Simulation summary

Calculations on NaLiS (P-43m, No. 215) with r2SCANh yield a calculated direct band gap of 4.31 eV, a crystal density of 1.80 g/cm^3 and a decomposition energy (negative if stable) of 56 meV atom⁻¹.
With r2SCAN meta-GGA, we obtain for YFe2Rh3Sb3 (Imm2) an enthalpy of formation of -0.47 eV atom⁻¹.
With r2SCAN meta-GGA, we obtain for CsAg (Pm-3m, No. 221) an enthalpy of formation of 0.11 eV atom⁻¹.
With a study of an altermagnet's splitting in HSE06 (with r2SCAN+rVV10's k-mesh correction), we obtain for AgNi2F6 (P21/c, No. 14) an average altermagnetic spin splitting (HSE06) of 0.030 eV.
Calculations on molybdenum diphosphide (Cmc21, No. 36) with r2SCAN meta-GGA yield a net magnetization of 0.00 Bohr magnetons per atom.
Calculations on NaAlC4 (P42/nnm, No. 134) with DD-r2SCANH yield a calculated band gap Eg of 6.33 eV.
With r2SCAN meta-GGA, we obtain for Cr5Ga2Si (I4/mcm, No. 140) an atomic volume of 14.0 A^3/atom.
With HSE06 hybrid DFT, we obtain for Li7Ag5S6 (P1, No. 1) a calculated band gap Eg of 2.70 eV.
In experiments on Na3SbS4 (P-421c), the volume is 23.39 Å³/atom (diffraction). Calculations on tetragonal Na3SbS4 (P-421c) with r2SCAN+rVV10 yield an atomic volume of 22.7 A^3/atom.
With HSE06 hybrid DFT, we obtain for delafossite LuAgO2 a net magnetization of 0.00 Bohr magnetons per atom.
With rev-vdW-DF2, we obtain for SiBr2F2 (Fdd2, No. 43) a crystal density of 2.85 g/cm^3 and a decomposition energy (negative if stable) of 30 meV atom⁻¹.
Calculations on ordered Mg1.5Cd1.5Bi2 (Pm, No. 6) with r2SCAN meta-GGA yield an enthalpy of formation of -0.14 eV atom⁻¹.
Calculations on V5IrSi2 (P-4m2, No. 115) with r2SCAN meta-GGA yield an enthalpy of formation of -0.65 eV atom⁻¹.
With r2SCAN meta-GGA, we obtain for Rb2La4O7 (R3m, No. 160) an enthalpy of formation of -3.11 eV atom⁻¹.
With DFT (PBE), we obtain for YZnGe (P-62m) a crystal density of 6.20 g/cm^3, a cohesive energy of 3.59 eV atom⁻¹ and a total DOS at the Fermi energy of 0.64 per eV per atom.
Calculations on PdClF (P21) with HSE06 hybrid DFT yield a calculated direct band gap of 2.71 eV.
Calculations on TlAu3Se2 (R-3m) with r2SCAN+rVV10 yield a calculated band gap Eg of 0.88 eV.
Calculations on strontium selenite (P21/m, No. 11) with r2SCAN+rVV10 yield a crystal density of 4.76 g/cm^3, a decomposition energy (negative if stable) of -134 meV atom⁻¹ and a cohesive energy of 4.75 eV atom⁻¹.
With r2SCAN0, we obtain for beryllium carbonate (Ama2, No. 40) an atomic volume of 10.2 A^3/atom.
When NbOI2 (C2) is measured, the optical gap is 1.74 eV (nanostructure, 100 nm, optical absorption). With HSE06 hybrid DFT, we obtain for niobium oxide diiodide (C2, No. 5) a calculated band gap Eg of 1.69 eV.
With DFT (PBE), we obtain for B2 HfCo (Pm-3m, No. 221) a maximum local magnetic moment of 1.06 Bohr magnetons, a magnetization of 0.34 T, an abs((N_↑ − N_↓)/(N_↑ + N_↓)) at EF of 29 % and an energy of the lowest non-ferromagnetic order relative to the ferromagnetic state of 27.3 meV per magnetic atom.
In the lab, Cr2SiO4 (Fddd) shows a volume of 10.89 Å³/atom (diffraction). Calculations on chromium(II) orthosilicate (I41/amd, No. 141) with r2SCAN+rVV10 yield an atomic volume of 11.5 A^3/atom.
Calculations on Rb2FeI3Br (P2, No. 3) with r2SCAN+U yield an enthalpy of formation of -1.25 eV atom⁻¹.
With r2SCAN+D4, we obtain for P3N3Br8 (Cm, No. 8) an atomic volume of 29.0 A^3/atom.
In experiments on BiOBr (P4/nmm), the formation enthalpy is -297 kJ/mol. With r2SCAN+rVV10, we obtain for tetragonal bismuth oxybromide an enthalpy of formation of -1.29 eV atom⁻¹.
Calculations on Sr4FeOSe4 (R-3m, No. 166) with r2SCAN meta-GGA yield a maximum local magnetic moment of 2.83 Bohr magnetons, a magnetization of 0.00 T and an energy of the lowest non-ferromagnetic order relative to the ferromagnetic state of -8 meV per magnetic atom.
Calculations on LaCu2O4 (C2/c, No. 15) with DFT (PBE) yield a net magnetization of 0.00 Bohr magnetons per atom.
With r2SCAN meta-GGA, we obtain for Li4MgP2 (Pmm2, No. 25) an atomic volume of 15.4 A^3/atom.
Calculations on RhAuCd2H2 (P4/mmm, No. 123) with r2SCAN meta-GGA yield a net magnetization of 0.00 Bohr magnetons per atom.
With r2SCAN meta-GGA, we obtain for MgNiSi (Pnma, No. 62) a crystal density of 4.37 g/cm^3, a decomposition energy (negative if stable) of -34 meV atom⁻¹, a cohesive energy of 4.11 eV atom⁻¹ and a total DOS at the Fermi energy of 0.36 per eV per atom.
With G0W0 with spin-orbit coupling, we obtain for BaTeF8 (I-4) a calculated band gap Eg of 7.66 eV.
With r2SCAN meta-GGA, we obtain for Na2PtP (P63/mmc, No. 194) a shear modulus of 26 GPa and a Young's modulus of 66 GPa.